Simulation summary

At the vdW-DF level, NbWSe₄ (P6̄m2, no. 187) shows an E_f of -0.68 eV atom⁻¹.

At the PBEsol level, TiVGe₂ (Cmmm, no. 65) (at the lattice parameters of TiNbGe₂) shows a DOS within ~0.2 eV of EF of 0.765 states/eV per atom and an average Fermi velocity of 2.828 10⁵ m/s.

According to PET-MAD-S 1.6 (machine-learned potential), WRe₃S₄Te₄ (R3m, no. 160) has a shear modulus (VRH average) of 35.18 GPa, a Hill Young's modulus EH of 91.09 GPa, a stiffness matrix element C11 of 130.3 GPa, a stiffness matrix element C12 of 53.95 GPa, a stiffness matrix element C13 of 43.75 GPa and a stiffness matrix element C33 of 122.6 GPa.

At the LAK level, Al₅P₃As₂ (I4̄m2, no. 119) shows a mean atomic volume of 21.8 Å3/atom.

At the MS2 level, a two-dimensional crystal of Zr₂Se₃S shows a conduction band minimum below the vacuum level of 5.22 eV.

At the PBE level, anti-NiAs-type niobium nitride (remark: doubtful) shows a mean atomic volume of 10.6 Å3/atom. As measured, it has a volume of 10.55 Å³/atom (diffraction).

According to SCAN, ZrTiC (R3m) has a DOS within ~0.2 eV of EF of 0.571 states/eV per atom and an average Fermi velocity of 3.278 10⁵ m/s.

According to r²SCAN, In2AlSb3 (I-4m2) (+1% biaxial strain in the (001) plane, other dimensions held) has a wavenumber of the lowest-lying optical phonon at the Brillouin zone centre (negative if imaginary) of 43.16 1/cm.

At the PBEsol level, LaNi₃ (R3̄m, no. 166) ((0001)-plane biaxial strain: -1%) shows a strain perpendicular to the (0001) plane of 0.898 %.

At the r²SCAN level, Si₁₁C (Cm, no. 8) ([010]–[001] shear strain: +4.5%) shows an average nearest-neighbor distance of 2.199 Å, a smallest first-neighbour distance of silicon of 1.976 Å and a largest Si–ligand distance in the first coordination shell of 2.443 Å.

According to PBE+D3(BJ), RbGeBrI2 (Cm) (+1.2% uniaxial strain along [001]) has a directionally averaged hole effective mass (harmonic mean) of 0.134 m0.

At the PBEsol level, NbWAl₆ (P4/mmm, no. 123) shows a density ρ of 5.966 g/cm³, an average nearest-neighbor distance of 2.697 Å, an a of 3.815 Å, a unit-cell edge length c of 8.390 Å and a mean bond length between the Nb site and its 12 nearest neighbours of 2.807 Å.

At the LDA level, Li₂PbNAs (P4/mmm, no. 123) ((001)-plane biaxial strain: -0.5%) shows a mean atomic volume of 15.2 Å3/atom.

At the PBEsol level, Rh₂Co₄CuAl₇ (Amm2, no. 38) ([100]–[010] shear strain: +3.6%) shows a calculated energy gap of 0.00 eV.

At the HSE06 level, cubic rubidium cadmium chloride (Pm3̄m, no. 221) (at the lattice parameters of CsCdCl₃) shows a calculated energy gap of 2.67 eV.

According to RPBE, FePtNi₂ (Pmm2, no. 25) has a mean atomic volume of 12.9 Å3/atom.

According to PBEsol, Pt₂Ni₂SiGe₃ (Pm, no. 6) ((001)-plane biaxial strain: -1%) has a calculated energy gap of 0.00 eV.

According to r²SCAN, Cu₆SeS₅ (Cm, no. 8) ((010)-plane biaxial strain: -1.6%) has an a of 6.520 Å, a cell parameter along the b axis of 3.828 Å, a unit-cell edge length c of 16.21 Å, a density ρ of 5.093 g/cm³, an average nearest-neighbor distance of 2.208 Å and a smallest first-neighbour distance of selenium of 2.231 Å.

According to RPBE, LaLuGa₂O₆ (P4/mmm, no. 123) (remark: doubtful) has a directionally averaged hole effective mass (harmonic mean) of 1.846 m0.

At the PBEsol level, YInAlN₃ (Imm2, no. 44) shows a directionally averaged hole effective mass (harmonic mean) of 0.456 m0.

At the PBE+U level, LuCuNiO₄ (C2/c, no. 15) shows a mean atomic volume of 10.7 Å3/atom.

At the HSE06@PBE level, SrAl₂HfO₆ (P4/mmm, no. 123) shows a calculated energy gap of 3.94 eV.

According to PBEsol, zinc-blende CdTe (F-43m) (+1.2% uniaxial strain along [001]) has an E_strain of 0.354 meV per atom and an applied uniaxial stress (σ > 0 for tension) of 0.307 GPa.

According to HSE06@PBE, In2GaAlO6 (P-6m2) (+1.5% shear strain between [0001] and [11-20]) has a calculated energy gap of 3.14 eV.

According to MACE-MPA-0+D3(BJ) (machine-learned potential), Hg₃AsSe₄I (P6₃mc, no. 186) ([11̄00]–[112̄0] shear strain: +2.25%) has an E_strain of 0.719 meV per atom and a shear stress of 0.349 GPa.

According to PBEsol, HgIn (R3̄m, no. 166) ((0001)-plane biaxial strain: -1.2%) (remark: doubtful) has an E_strain of 1.290 meV per atom.

According to PBEsol, HfZr3V2N6 (P-3m1) (remark: doubtful) has a DOS within ~0.4 eV of EF of 0.627 states/eV per atom.

At the PBE level, WMoO₆ (P4/mmm, no. 123) shows a mean atomic volume of 14.0 Å3/atom.

At the PET-OMAD-S (machine-learned potential) level, CdZnO₂ (P4̄m2, no. 115) ([110]–[001] shear strain: +4.5%) (remark: without LO-TO splitting) shows a highest Γ-point phonon frequency of 485 1/cm.

According to mBJ, ScInO3 (P63/mmc) has a directionally averaged hole effective mass (harmonic mean) of 1.628 m0.

According to PBEsol, tantalum pentoxide (Ta₂O₅) (Cmmm, no. 65) ((010)-plane biaxial strain: +2.4%) has a largest O–ligand distance in the first coordination shell of 2.164 Å and a strain perpendicular to the (010) plane of -1.392 %.

According to LDA, Ga3B2N5 (I-4m2) (+1.5% shear strain between [001] and [110]) has a directionally averaged hole effective mass (harmonic mean) of 0.517 m0.